Computed values

r2SCAN meta-GGA gives half-Heusler AsLiZn an εs of 15.9. Experimentally, AsLiZn (F-43m) has a static permittivity of 10 (zincblende).
r2SCAN meta-GGA predicts that tetragonal spinel LiZnNbO4 (P4322) has an εs of 16.2. As measured, it has a static permittivity of 15.6 (powder, microwave dielectric measurement).
r2SCAN and r2SCAN+rVV10 predicts that Ba2CdSe3 (Pnma) has an εs of 12.4.
r2SCAN and r2SCAN+rVV10 predicts that ZnIn2Te4 (P-42m) has an εs of 11.9.
r2SCAN meta-GGA predicts that K2Sn2O3 (I213) has an εs of 8.8.
r2SCAN meta-GGA predicts that vuagnatite (AlCaHO5Si) has an εs of 8.8.
r2SCAN and r2SCAN+rVV10 gives Ge2SSe3 (Cm) an εs of 7.0.
r2SCAN+U and HSE06 gives CrMo2O8Tl (Pnma) an εs of 10.3.
r2SCAN meta-GGA gives Ca6O8Ti (Fm-3m) an εs of 15.3.
r2SCAN meta-GGA gives scheelite-type INaO4 (I41/a) an εs of 8.1. Experimentally, it has a static permittivity of 6.3 (scheelite structure, polycrystal, 298 K).
r2SCAN meta-GGA gives H4KLiN2O6S2 (P21) an εs of 4.8.
r2SCAN meta-GGA predicts that KZn2(BO3)Br2 (R32) has an εs of 4.9.